Simulation summary

MACE-MPA-0 (machine-learned potential) predicts that orthorhombic PbSi4C4Sn (Imm2) has an atomic volume of 14.1 Å³/atom. DFT (LDA) gives zeta′-Au5Sn (+1.6% biaxial strain in the (10-10) plane) an atomic volume of 17.6 Å³/atom. Experimentally, unstrained Au5Sn (R32) has a volume of 17.88 Å³/atom (diffraction). DFT-PBEsol predicts that cubic KAgWCl6 (F-43m) has an atomic volume of 23.8 Å³/atom. EAM (force field) predicts that monoclinic PtAgCu2 (P2/m) has an atomic volume of 13.6 Å³/atom. PBE+D3(BJ) gives trigonal Sn3Se4Te2 (P-3m1) (+2% biaxial strain in the (0001) plane) an atomic volume of 27.0 Å³/atom. DFT-PBEsol predicts that TiPdZn2 (P4/mmm) (-0.8% biaxial strain in the (100) plane) has an atomic volume of 14.4 Å³/atom. TPSS predicts that orthorhombic MoAg (Cmmm) has an atomic volume of 16.0 Å³/atom. DFT-PBE predicts that Ba2BiTaO6 (P4/mmm) has an atomic volume of 16.3 Å³/atom. PET-OMAD-S (machine-learned potential) predicts that BaPCl (Cc) (-3% biaxial strain in the (001) plane) has an atomic volume of 28.8 Å³/atom. DFT-PBEsol predicts that trigonal GaInAs2 (P3m1) has an atomic volume of 25.4 Å³/atom. r²SCAN+rVV10 predicts that orthorhombic tin(II) oxide (Pmn21) (-2% biaxial strain in the (010) plane) has an atomic volume of 18.4 Å³/atom. Experiment gives unstrained SnO (P4/nmm) a volume of 17.48 Å³/atom (diffraction). DFT-PBEsol predicts that orthorhombic W2Mo (Fmmm) (-0.75% uniaxial strain along [010]) has an atomic volume of 15.6 Å³/atom. DFT-PBE predicts that hexagonal TaNbC2 (P-6m2) (-0.75% biaxial strain in the (0001) plane) has an atomic volume of 11.5 Å³/atom. SevenNet-l3i5 (machine-learned potential) predicts that 2H-ScCuO2 (at 3 GPa) has an atomic volume of 12.7 Å³/atom. In experiments on ScCuO2 (P63/mmc) at ambient pressure, the volume is 12.78 Å³/atom (200 K, diffraction). PET-OMat-S (machine-learned potential) gives rock salt strontium monosulfide (at 4.5 GPa) an atomic volume of 25.7 Å³/atom. Measurements on SrS (Fm-3m) at ambient pressure find a volume of 27.14 Å³/atom (diffraction). SevenNet-l3i5 (machine-learned potential) gives trigonal NbZrC (P3m1) an atomic volume of 15.8 Å³/atom. MACE-MPA-0 (machine-learned potential) gives monoclinic TaSbS5 (P2/m) an atomic volume of 24.9 Å³/atom. MACE-MPA-0 (machine-learned potential) predicts that trigonal Zn3SSeTe (P3m1) has an atomic volume of 24.5 Å³/atom. DFT (r2SCAN) gives Li2O (Fm-3m) (at 16 GPa) an atomic volume of 7.0 Å³/atom. As measured, Li2O (Fm-3m) at ambient pressure has a volume of 8.18 Å³/atom (diffraction). optB88-vdW predicts that AlTaSe4 (P-6m2) has an atomic volume of 22.5 Å³/atom. PBE+D3(BJ) predicts that tetragonal Zn2Cd3Sn3O8 (P4mm) has an atomic volume of 16.1 Å³/atom. DFT-PBE predicts that Co9Cu5 (P3m1) has an atomic volume of 11.3 Å³/atom. MACE-MPA-0 (machine-learned potential) predicts that rhombohedral Zn2TiGeO6 (R3) has an atomic volume of 10.3 Å³/atom. DFT-PBEsol predicts that MgNi2O3 (P-3m1) has an atomic volume of 9.1 Å³/atom. DFT-PBEsol predicts that monoclinic YGaAl6N8 (Pm) has an atomic volume of 11.4 Å³/atom. DFT-PBEsol gives Pb3SnS4 (P4/mmm) an atomic volume of 25.6 Å³/atom. DFT (r2SCAN) predicts that tetragonal TaVO5 (I4mm) has an atomic volume of 16.9 Å³/atom. As measured, TaVO5 (Pnma) has a volume of 16.19 Å³/atom (diffraction). DFT-PBEsol gives hexagonal Be3La2Sb4 (P-6m2) an atomic volume of 28.5 Å³/atom. DFT-PBE gives BaSrZr2O6 (Pmm2) (-1.5% biaxial strain in the (001) plane) an atomic volume of 14.6 Å³/atom. DFT-PBE predicts that tetragonal YRu2P2 (I4/mmm) has an atomic volume of 15.7 Å³/atom. WC gives AlB2-type scandium diboride an atomic volume of 9.8 Å³/atom. Experimentally, it has a volume of 10.08 Å³/atom (diffraction). SevenNet-0 (machine-learned potential) predicts that tetragonal divanadium pentoxide (I4/mmm) (at 8 GPa) has an atomic volume of 15.0 Å³/atom. When V2O5 (Pmmn) at ambient pressure is measured, the volume is 12.80 Å³/atom (292 K, diffraction).